YBiV2O8 (I-4m2) | DD-r²SCANH with spin-orbit coupling | calculated Eg: 4.6 eV [expt.: Bi0.5Y0.5VO4 (alloy, I41/amd): band gap = 2.7 eV (diffuse reflectance onset)]
Mn8Ir9Ga2 (P4mm, #99) | r2SCAN meta-GGA | crystal density: 14.23 g/cm³ | atomization energy per atom: 5.44 eV/atom | DOS(EF): 0.511 per eV per atom
CsLuO2 (R-3m) | r2SCAN meta-GGA | E_f: -2.9 eV/atom
LaNi4CuSb3 (Cmcm) | r2SCAN meta-GGA | crystal density: 8.30 g/cm³ | decomposition energy ΔEd (compound minus competing phases): 70 meV atom⁻¹ | atomization energy per atom: 4.18 eV/atom | DOS(EF): 0.59 per eV per atom
CaLaPBr2 (P21/m, #11), NM calculation | r²SCAN+rVV10 | calculated minimum direct band gap: 1.98 eV
UNiAs (P63/mmc, #194) | r2SCAN meta-GGA | crystal density: 11.00 g/cm³ | atomization energy per atom: 5.13 eV/atom | DOS(EF): 0.53 per eV per atom
chalcopyrite CdGeAs2 (I-42d, #122) | r²SCAN+rVV10 | modulus of rigidity: 31 GPa | Young modulus: 80 GPa [expt.: shear modulus = 28 GPa, Young's modulus = 76.2 GPa]
Mg2MnWO6 (R3, #146) | r²SCAN+U | V/N: 11 Å³/atom